1. 2H-tungsten(IV) sulfide: vdW-DF2 V/N 20 Å³ per atom; vs observed: volume 17.68 Å³/atom (diffraction)
2. orthorhombic V2Pt3 [Immm], +1.5% (100) biaxial strain: MACE-MPA-0 (machine-learned potential) V/N 15 Å³ per atom
3. LaYBiO2 [P4/mmm]: PBEsol V/N 21 Å³ per atom
4. rhombohedral H4SnNI3 [R3]: PBEsol V/N 25 Å³ per atom
5. monoclinic Mo5Ir3Ni2 [Cm], under 10 GPa: HSE06 V/N 14 Å³ per atom
6. rhombohedral ScB6As7 [R3]: PBEsol V/N 15 Å³ per atom
7. Ru2CuAl6 [C2/m], C2/m order: MACE-MPA-0 (machine-learned potential) V/N 17 Å³ per atom
8. rhombohedral Al6C3N2 [R-3m]: HSE06 V/N 11 Å³ per atom; vs observed: volume 11.08 Å³/atom (diffraction)
9. monoclinic KOsOBr4 [C2/m], under uniaxial strain of -1.6% in the [001] direction: vdW-DF-cx V/N 24 Å³ per atom
10. NaRuS3 [R-3]: PBEsol V/N 20 Å³ per atom
11. Be2SnGeSb4 [I-4]: r²SCAN V/N 27 Å³ per atom
12. tetragonal LiLa2AuO2Se2 [P-4m2]: r²SCAN V/N 19 Å³ per atom
13. monoclinic Pt4RhCu5 [C2/m]: r²SCAN V/N 13 Å³ per atom
14. monoclinic Tl2GeBr3Cl2I [Cm]: PET-OMat-S (machine-learned potential) V/N 34 Å³ per atom
15. tetragonal Cs2PbCl2At2 [I4/mmm]: SCAN V/N 45 Å³ per atom
16. hexagonal ordered Ta0.5Nb0.5C [P-6m2], under 5 GPa: r²SCAN V/N 11 Å³ per atom
17. monoclinic CAsF5N2OSe2 [P2_1/c]: HSE06+D3 V/N 16 Å³ per atom
18. monoclinic Hf2ZrSe4Te2 [C2/m]: rev-vdW-DF2 V/N 27 Å³ per atom
19. monoclinic Mg3Y2Co2 [C2/m], +1.5% (010) biaxial strain: MACE-MPA-0 (machine-learned potential) V/N 21 Å³ per atom
20. rhombohedral ordered HgSe0.75Te0.25 [R3m]: PBEsol V/N 30 Å³ per atom
21. hexagonal W3GaC2 [P6_3/mmc]: PET-OMat-S (machine-learned potential) V/N 13 Å³ per atom
22. tetragonal HfCoAl5 [P4/mmm]: r²SCAN V/N 16 Å³ per atom
23. rhombohedral AgAl4 [R-3m], under uniaxial strain of -2.4% in the [1-100] direction: r²SCAN V/N 16 Å³ per atom
24. hexagonal PdPtGe [P6_3mc]: MACE-MPA-0 (machine-learned potential) V/N 16 Å³ per atom
25. tetragonal ordered HfGe0.5Si0.5O4 [I-4]: MACE-MPA-0 (machine-learned potential) V/N 10 Å³ per atom
26. Co5Cu3 [R-3m]: PET-OMat-S (machine-learned potential) V/N 11 Å³ per atom
27. orthorhombic Au2CuIn [Pmmn]: PET-OMAD-S (machine-learned potential) V/N 17 Å³ per atom
28. tetragonal La2MnPt3As4 [P-4m2], opposite spins on successive (110) layers: r²SCAN V/N 20 Å³ per atom
29. monoclinic ordered InP0.5As0.5 [Pm], +1.6% (001) biaxial strain: PET-MAD-S 1.6 (machine-learned potential) V/N 28 Å³ per atom
30. rhombohedral CsTaH6 [R-3]: PBEsol V/N 27 Å³ per atom
31. monoclinic sulfurous oxychloride [P2_1/c], under 1 GPa: PET-OMat-S+D3(BJ) (machine-learned potential) V/N 22 Å³ per atom
32. rhombohedral NaUO4 [R-3m]: HSE06 V/N 13 Å³ per atom; vs observed: volume 13.28 Å³/atom (diffraction)